Computed values

## Ca2ZrSnN4 in P2/m, monoclinic
HSE12s results
remark: without LO-TO splitting
highest zone-center phonon: 651 cm⁻¹

## Ba3Sc4O9 in R-3m
PBEsol results
formation energy: -3.33 eV per atom

## BaH2 in Pnma
r²SCAN results
density: 4.185 g/cm³
mean distance to the nearest neighbour: 2.665 Å
lattice constant a: 6.792 Å
lattice constant b: 4.146 Å
lattice constant c: 7.852 Å
mean distance from the Ba site to its 9 nearest neighbours: 2.782 Å
measured: density = 4.21 g/cm³ (298 K), a = 6.792, b = 4.168, c = 7.858 Å (diffraction, on the paper's own axes)

## TaCo2Al in P4/mmm, tetragonal
LDA results
volume: 12.2 Å³ per atom